Simulation summary

Cu2O(SeO3) (C2/m) was studied in r2SCAN+rVV10, where its highest magnetic moment on any atom equals 0.65 μB, its magnetization equals 0.00 T and its energy advantage of parallel spin alignment over the best alternative arrangement equals -24 meV per magnetic atom. In experiments on Cu2O(SeO3) (P213), the saturation moment per atom is 0.151 μB (single crystal, 5 K, magnetometry). In experiments on Cu2O(SeO3) (cubic chiral, P213), the ordered moment is 0.92 μB (for Cu, 20 K, neutron powder diffraction).